Calculated properties

crystal  space group  system  method  remark  result  lab value
hexagonal LiBaBi  P-62m  -  HSE06@PBE  -  theoretical electronic band gap 1.04 eV  -
InGa3Al2P6  P-4m2  -3% biaxial strain in the (110) plane  GGA-PBEsol  -  E(ε) − E(0) 16.02 meV atom⁻¹; avg. in-plane stress (+ = tension) -4.143 GPa  -
monoclinic ZrTi3Si4  Pm  -  GGA-PBEsol  -  enthalpy of formation -0.88 eV per atom  -
rhombohedral MgSiN2  R3m  -  r²SCAN  -  theoretical E_g^dir 2.121 eV  MgSiN2 (Pna21): smallest direct gap 6.35 eV (film, optical transmittance)
ZrTi3O8  Cmmm  -2.4% biaxial strain in the (010) plane, other dimensions held  GGA-PBE  -  mean nearest-neighbour distance 1.944 angstrom; minimum first-shell distance around Zr 2.048 angstrom; largest Zr–ligand distance in the first coordination shell 2.091 angstrom  -
rhombohedral CaHfO2F2  R3m  uniaxially strained by -2.4% along [11-20]  LDA  -  V/N 11.5 Å³/atom  -
monoclinic CuVAsO6  Cc  -  SevenNet-l3i5 (machine-learned potential)  -  lowest zone-center optical phonon frequency (negative if imaginary) 71.04 cm-1  -
monoclinic CuMnP2O8  P21/m  -  PBE+U  -  net magnetic moment μ 0.31 μB per atom  -
rhombohedral Hf3V2N5  R-3m  -  SevenNet-0 (machine-learned potential)  -  V/N 10.6 Å³/atom  -
tetragonal Ag3Al  I4/mmm  -  GGA-PBE  -  average DOS within approximately ±0.2 eV of the Fermi level 0.323 states/eV per atom; mean Fermi speed 10.54 10⁵ m/s  -
monoclinic ZrCl4  P2/c  -  HSE03  -  theoretical E_g^dir 4.614 eV  -
trigonal HgZn3S2Te2  P3m1  -  GGA-PBEsol  -  enthalpy of formation -0.40 eV per atom  -
orthorhombic HfMo3O8  Immm  -  SevenNet-l3i5 (machine-learned potential)  -  V/N 12.3 Å³/atom  -
β-tin Si  -  uniaxially strained by +1.5% along [110]  GGA-PBEsol  without LO-TO splitting  highest-frequency Γ mode without LO–TO splitting 330 cm-1  unstrained Si (Fd-3m): highest zone-centre phonon 520 cm⁻¹ (Raman scattering)
orthorhombic AgYOS  Pmm2  -  GGA-PBEsol  -  enthalpy of formation -1.69 eV per atom  -
GeSc2Se2Te2  I-4m2  +1% biaxial strain in the (001) plane  GGA-PBE  -  theoretical E_g^dir 0.535 eV  -